With DFT (r2SCAN), we obtain for a TiAl5(010) slab in C2/m (12.8 Å film) a density of states within about 0.2 eV of the Fermi level of 0.520 states/eV per atom.
With DFT-PBEsol, we obtain for N substituting for O (site 1 of 2) in Na5NpO6 in C2/m (1 in 18) a net spin moment of the cell of 1 μB and a largest spin moment on one atom of 0.310 μB.
With TASK, we obtain for Ga4TeS3 in Cm (remark: doubtful) a hole mass (harmonic mean over directions) of 0.439 m_e.
Calculations on rhodium replacing molybdenum (Rh_{Mo}) in Cr3Si-type trimolybdenum silicide (1 in 24) with hybrid DFT (HSE06) yield a density of states within about 0.4 eV of the Fermi level of 0.416 states/eV per atom.
Calculations on the (101) surface of Zr4CuGa in P4/mcc (6.1 Å film) with hybrid DFT (HSE06) yield a work function of 3.5 eV.
With SCAN, we obtain for neutral copper at an interstitial site (Cu_{i}) in NiPtF6 in R-3 (32-atom cell, from the pure elements) (remark: doubtful: it includes the strain energy of another functional's geometry) a formation energy of 2.3 eV.
With PET-OMat-S (machine-learned potential), we obtain for In substituting for Hg in MgHgZn2S4 in I-42m (1 in 4) a substitution energy of -0.4 eV.
With DFT (LDA), we obtain for Cs substituting for Rb in RbKAuSb in P21/m (1 in 8) (remark: doubtful: it includes the strain energy of another functional's geometry) a substitution energy of -0.1 eV.
With DFT-PBEsol, we obtain for Zr4N5 in I4/m a lowest optical phonon at the zone centre (negative if imaginary) of 108.8 cm⁻¹.
Calculations on FePd5Cu6 in Immm with DFT-PBEsol yield a longitudinal speed of sound in a polycrystal of 4.914 km/s, a transverse speed of sound in a polycrystal of 2.241 km/s and an elastic Debye temperature of 321.3 K.
Calculations on the neutral selenium vacancy (V_{Se}) (next to 3 Hg) in SnHgSe2 in R3m (28-atom cell, from the pure elements) with rVV10 yield a formation energy of 1.2 eV.
Calculations on vanadium replacing silver in chalcopyrite AGS in I-42d (1 in 8) with hybrid DFT (HSE06) yield a calculated widest gap near the Fermi level of 1.084 eV, a calculated gap between filled and empty levels of 0.262 eV, a net spin moment of the cell of 3.999 μB and a largest spin moment on one atom of 2.982 μB. Measurements on undoped AgGaS2 (I-42d) find a band gap of 2.56 eV.
With DFT (LDA), we obtain for NiPtBi3 in P2_1/m a density of states within about 0.4 eV of the Fermi level of 0.530 states/eV per atom.
With HISS, we obtain for orthorhombic molybdic oxide a calculated widest gap near the Fermi level of 3.659 eV and a calculated gap between filled and empty levels of 3.659 eV. Measurements on MoO3 (Pnma) find a band gap of 3.2 eV (orthorhombic alpha-MoO3).
With hybrid DFT (HSE06), we obtain for the (110) surface of Zr2AgIn in P4/mmm (6.6 Å film) (remark: doubtful: it includes the strain energy of another functional's geometry) a surface energy of 1.4 J/m².
With DFT-PBEsol, we obtain for Sr2MnO3F in P4/nmm (remark: not the ground state) a lowest optical phonon at the zone centre (negative if imaginary) of 54.09 cm⁻¹.
With DFT-PBEsol, we obtain for TaW4Mo4 in I4/mmm a lowest optical phonon at the zone centre (negative if imaginary) of 118.1 cm⁻¹.
Calculations on BaSrPtO3 in C2/m with DFT-PBEsol (remark: doubtful) yield a mean electron effective mass of 0.42 electron masses.
Calculations on aluminum replacing vanadium (Al_{V}) in CrVO4-type indium orthovanadate (1 in 6) with hybrid DFT (HSE06) yield a calculated widest gap near the Fermi level of 2.574 eV, a calculated gap between filled and empty levels of 2.574 eV, a net spin moment of the cell of 2 μB and a largest spin moment on one atom of 0.789 μB.
Calculations on a SrIr2Ge2(100) slab in I4/mmm (4.2 Å film) with hybrid DFT (HSE06) yield a calculated band gap of 0.0 eV.
With DFT-PBEsol, we obtain for Eu4Zn7CuGa8 in I-42m (remark: not the ground state; doubtful) a density of states within about 0.4 eV of the Fermi level of 1.559 states/eV per atom.
Calculations on a Sc2ZrN3(001) slab in Immm (14.3 Å film) with HSE12s yield a calculated band gap of 0.0 eV.
With DFT-PBEsol, we obtain for zirconium replacing zinc (Zr_{Zn}) in wurtzite zinc(II) selenide in P6_3mc (1 in 24) (remark: doubtful: it includes the strain energy of another functional's geometry) a substitution energy of 1.2 eV.
With DFT-PBEsol, we obtain for V2Mo5 in C2/m a density of states within about 0.2 eV of the Fermi level of 0.560 states/eV per atom, a shear modulus (Hill average) of 110.4 GPa, a Young's modulus (Hill average) of 290.0 GPa, a Poisson's ratio (Hill average) of 0.313, a longitudinal speed of sound in a polycrystal of 6.556 km/s and a transverse speed of sound in a polycrystal of 3.419 km/s.